First-principles data

At the PBE+D4 level, a sheet of Ga6Se3TeS2 shows an E_vac − E_VBM of 5.84 eV.
At the DFT (PBEsol) level, the (11-20) surface of ScInGaN3 in P3m1 (6.3 Å film) shows an E_vac − E_VBM of 4.56 eV.
At the DFT (PBE) level, the rutile-type SiO2(110) surface (15.0-Å-thick slab) shows an E_vac − E_VBM of 7.90 eV. In experiments on SiO2 (amorphous), the ionisation energy is 9.4 eV.
According to DFT (PBE), the (100) surface of LiBGeO4 in I-4 (4.5 Å film) has an E_vac − E_VBM of 7.25 eV.
According to HSE06@PBE, the (11-20) surface of Cd5S4Se in R3m (4.2 Å film) has an E_vac − E_VBM of 6.59 eV.
According to r2SCAN+D4, the B2 KCl(110) surface (10.6-Å-thick slab) has an E_vac − E_VBM of 5.85 eV. When KCl (Fm-3m) is measured, the ionisation energy is 8.6 eV (slow-electron absorption).
According to DFT (PBEsol), the monoclinic ordered Hf0.5Zr0.5O2(010) surface in Pc (5.0-Å-thick slab) has an E_vac − E_VBM of 7.25 eV.
At the DFT (LDA) level, a 2D sheet of orthorhombic ordered GeS0.5Se0.5 in Pmc2_1 (2-layer) (remark: doubtful) shows an E_vac − E_VBM of 5.15 eV. As measured, GeS0.5Se0.5 (alloy, Pnma) has an ionisation energy of 5.6 eV (XPS).